1. ordered GaP0.5Sb0.5 in No. 156: MACE-MPA-0 (machine-learned potential) volume 25.5 Å³/atom
2. GeC3 in No. 115: PBE volume 8.8 Å³/atom
3. germanium telluride, atomically thin sheet: PW91 electron affinity 3.43 eV
4. Mg5ZnGaAl3O12 in No. 8: r2SCAN+D3(BJ)-ATM (remark: doubtful: it includes the strain energy of another functional's geometry) formation energy -2.76 eV/atom
5. MgCdZnO3 in No. 156: vdW-DF-C09 mean electron effective mass 0.16 m_e
6. vacancy-ordered double perovskite cesium tellurium chloride in No. 225, (111) surface, 18.1 Å film: revTPSS (remark: doubtful: it includes the strain energy of another functional's geometry) surface energy 0.04 J/m2
7. Hf2ZrTa3N6 in No. 189: PBE bulk modulus 291 GPa
8. SnPbZrTiO6 in No. 25: LDA+U (remark: doubtful: the cell and its end members may not have kept one structure) energy of mixing from Pb2ZrTiO6 and Sn2ZrTiO6 in the P4mm structure 0.824 meV/atom
9. chalcopyrite ZnSnAs2 in I-42d, (110) surface, 8.3 Å film: SCAN electron affinity 4.46 eV
10. chalcopyrite copper indium diselenide, (110) surface, 4.2 Å film: PBE+D4 calculated band gap 1.19 eV; vs expt.: bulk CuInSe2 (chalcopyrite, I-42d): band gap 1.02 eV (300 K)
11. Sn2GeSe6 in No. 12, atomically thin sheet, 2 layers: revTPSS ionization energy 5.86 eV
12. Cd3Br4Cl2 in P-1: r2SCAN+D3(BJ) mean electron effective mass 0.32 m_e
13. gold(I) sulfide in No. 224: PBE lattice constant a 5.365 Å
14. tetragonal lithium indium oxide, (110) surface, 6.1 Å film: PBEsol ionization energy 5.55 eV
15. ordered Ga0.5Al0.5N, (11-20) slab, about 8 Å thick, with In for the outermost Ga: r²SCAN ionization energy 5.32 eV
16. coloradoite (mercury telluride): Stillinger-Weber (force field) volume 33.7 Å³/atom; vs expt.: volume 34.01 Å³/atom (diffraction)
17. cubic Laves phase yttrium dialuminide, neutral vacant aluminum site, 24-atom cell, Al-rich: r²SCAN formation energy 2.32 eV
18. Ni2TlS2 in I4/mmm, neutral Tl vacancy, 25-atom cell: r²SCAN largest shift of a host atom 0.182 Å
19. SnGe3Si2N8 in No. 6, neutral vacant nitrogen site (site 4 of 8), 28-atom cell: r²SCAN mean outward shift of the defect site's first shell of neighbours 0.149 Å, largest shift of a host atom 0.858 Å
20. barium zirconate in No. 74: PBE volume 15.2 Å³/atom; vs expt.: BaZrO3 (Pm-3m): volume 14.73 Å³/atom (diffraction)
21. InGa3Te2Se2 in P3m1: PBE0 calculated widest gap near the Fermi level 1.825 eV, calculated gap between filled and empty levels 1.825 eV
22. mercury sulfide in No. 186, (10-10) surface, 3.7 Å film: HSE06 calculated band gap 1.45 eV; vs expt.: bulk HgS (hexagonal, P3121): band gap 2.0 eV (300 K)
23. manganese telluride in No. 164, substitutional iron on the manganese site, 1 in 18: PBEsol lattice constant a 3.982 Å, lattice constant c 6.179 Å, mean distance from the doped site to its 8 nearest neighbours 2.816 Å, change in volume per atom -1.194 %
24. VWN2 in No. 44, (100) surface, 8.4 Å film: PBEsol density of states within about 0.2 eV of the Fermi level 0.426 states/eV per atom